HSE06 hybrid DFT predicts that Bi2MgB4O10 (P21/c) has a calculated band gap of 4.16 eV.
r2SCAN meta-GGA predicts that ScSe (P63/mmc) has a shear modulus of 49 GPa and a Young's modulus of 125 GPa.
Boltzmann equation in PET-MAD, on a structure that the potential relaxed and DFT didn't predicts that NaYF4 (P4/nbm) (temperature: 300) has a share of the lattice thermal conductivity that is tunnelling between modes at 300 K by the Boltzmann equation in a learned potential of 15.00 %, a share of the heat-carrying phonons' scattering that is by four-phonon collisions at 300 K by the Boltzmann equation in a learned potential of 17.0 %, a free path beyond which half of the heat is carried at 300 K by the Boltzmann equation in a learned potential of 4.9 nm, a lattice thermal conductivity along a at 300 K by the Boltzmann equation in a learned potential of 4.21 W/(m K), a lattice thermal conductivity along b at 300 K by the Boltzmann equation in a learned potential of 4.21 W/(m K) and a lattice thermal conductivity along c at 300 K by the Boltzmann equation in a learned potential of 1.48 W/(m K).
r2SCAN meta-GGA gives CaInSn2 (P4/mmm) a calculated band gap of 0.00 eV.
Boltzmann equation in PET-MAD, on a structure that the potential relaxed and DFT didn't gives K2HfTaON3 (Pbca) (temperature: 300) a mean lattice thermal conductivity at 300 K by the Boltzmann equation in a learned potential of 1.30 W/(m K), a mean lattice thermal conductivity with one isotope of each element at 300 K by the Boltzmann equation in a learned potential of 1.30 W/(m K), a mean width of the phonons, as a share of their frequency, at 300 K by the Boltzmann equation in a learned potential of 4.33 %, a share of the lattice thermal conductivity that is tunnelling between modes at 300 K by the Boltzmann equation in a learned potential of 36.30 %, a share of the heat-carrying phonons' scattering that is by four-phonon collisions at 300 K by the Boltzmann equation in a learned potential of 15.3 % and a free path beyond which half of the heat is carried at 300 K by the Boltzmann equation in a learned potential of 8.3 nm.
r2SCAN meta-GGA gives VW6O12 (P1) a density of 9.33 g/cm³, an energy above competing phases of 107 meV/atom and a cohesive energy of 6.55 eV/atom.
phonons at Γ and the response to a field (r2SCAN+rVV10) predicts that In2Te4S (P-1) (temperature: 300, bands: hse06, carriers: electrons, doping: 19) has a static permittivity, as AMSET was given it of 33.6 and a polar phonon's effective energy of 16 meV.
r2SCAN meta-GGA gives PtS (P42/m) a lattice thermal conductivity along a at 300 K by the Boltzmann equation in r2SCAN of 32.77 W/(m K), a lattice thermal conductivity along b at 300 K by the Boltzmann equation in r2SCAN of 32.77 W/(m K), a lattice thermal conductivity along c at 300 K by the Boltzmann equation in r2SCAN of 30.02 W/(m K), a free path beyond which half of the heat is carried at 300 K by the Boltzmann equation in r2SCAN of 154.0 nm, a mean lattice thermal conductivity with one isotope of each element at 300 K by the Boltzmann equation in r2SCAN of 34.43 W/(m K) and a share of the heat-carrying phonons' scattering that is by four-phonon collisions at 300 K by the Boltzmann equation in r2SCAN of 17.9 %.
r2SCAN meta-GGA gives TiSnF6 (Cc) a density of 3.95 g/cm³, an energy above competing phases of 8 meV/atom and a cohesive energy of 4.85 eV/atom.
HSE06 hybrid DFT gives CaMgMn2O4 (R-3m) a calculated band gap of 3.70 eV.
r2SCAN meta-GGA predicts that MgH2 (Cmce) has a density of 1.22 g/cm³, an energy above competing phases of 71 meV/atom and a cohesive energy of 2.32 eV/atom. In experiments on MgH2 (P42/mnm), the cohesive energy is 658.3 kJ/mol (298 K). In experiments on MgH2 (tetragonal, P42/mnm), the density is 1.45 g/cm³ (298 K).
DFT (PBEsol) gives Ti4Ta11 (C2/m) a volume of 17.4 Å³ per atom.
r2SCAN meta-GGA gives Pd2CuZn2Al (P212121) a ratio of the second-greatest to the greatest of the three principal plasma energies of 0.96, a share of sunlight that a flat surface absorbs of 32 %, a transmittance of daylight through a film 10 nm thick of 32 %, a plasmonic quality −ε1/ε2 at 800 nm of 0.96, a reflectance at 800 nm of 72 % and a contrast of the reflectance between polarisations at 800 nm of 27 points.
r2SCAN meta-GGA gives TiNb4MoSn2 (P-4m2) an energy of formation of -0.22 eV per atom.
r2SCAN meta-GGA gives Sc5Se4S2 (C2/m) a least plasma energy over polarisations of 3.36 eV, a ratio of the second-greatest to the greatest of the three principal plasma energies of 0.77, a share of sunlight that a flat surface absorbs of 59 %, a transmittance of daylight through a film 10 nm thick of 84 %, a plasmonic quality −ε1/ε2 at 633 nm of 0.00 and a reflectance at 633 nm of 13 %.
HSE06+D3 gives SbOCl2 (Cm) a calculated band gap of 2.14 eV.
r2SCAN+rVV10, from the optical spectrum gives Na3SnBi2 (Fmm2) a plasma energy of the free electrons of 3.47 eV.
r2SCAN meta-GGA gives the PbTi3O7(001) surface (P21/m) (a different cut) a surface energy of 1.04 J/m².
Boltzmann equation in r2SCAN+rVV10 predicts that HgCdS2 (P-4m2) (temperature: 300) has a mean lattice thermal conductivity at 300 K by the Boltzmann equation in r2SCAN of 0.98 W/(m K), a lattice thermal conductivity in its worst direction at 300 K by the Boltzmann equation in r2SCAN of 0.70 W/(m K), a ratio of the best direction's lattice thermal conductivity to the worst's at 300 K by the Boltzmann equation in r2SCAN of 1.62, a mean width of the phonons, as a share of their frequency, in r2SCAN with dispersion forces at 300 K of 6.1 % and a share of the lattice thermal conductivity that is tunnelling between modes at 300 K by the Boltzmann equation in r2SCAN of 11.08 %.
Boltzmann equation in PET-MAD, on a structure that the potential relaxed and DFT didn't gives PdPtTeSe (P42212) (temperature: 300) a mean lattice thermal conductivity at 300 K by the Boltzmann equation in a learned potential of 2.62 W/(m K), a mean lattice thermal conductivity with one isotope of each element at 300 K by the Boltzmann equation in a learned potential of 2.65 W/(m K), a mean width of the phonons, as a share of their frequency, at 300 K by the Boltzmann equation in a learned potential of 0.84 %, a share of the lattice thermal conductivity that is tunnelling between modes at 300 K by the Boltzmann equation in a learned potential of 9.25 %, a share of the heat-carrying phonons' scattering that is by four-phonon collisions at 300 K by the Boltzmann equation in a learned potential of 9.5 % and a free path beyond which half of the heat is carried at 300 K by the Boltzmann equation in a learned potential of 68.3 nm.
r2SCAN meta-GGA gives RbNbO3 (R3m) a static permittivity of 19.9. When RbNbO3 (Amm2) is measured, the static permittivity is 76 (powder, 200 K, dielectric measurement).
r2SCAN+rVV10 gives Ag2In2SeS3 (C2) a density of 5.15 g/cm³, an energy above competing phases of 5 meV/atom and a cohesive energy of 3.47 eV/atom.
r2SCAN meta-GGA gives Ba16ScGa7Nb8O48 (Fm-3m) a shear modulus of 93 GPa and a Young's modulus of 235 GPa.
r2SCAN meta-GGA gives tetragonal KN3 a net moment of 0.00 μB per atom.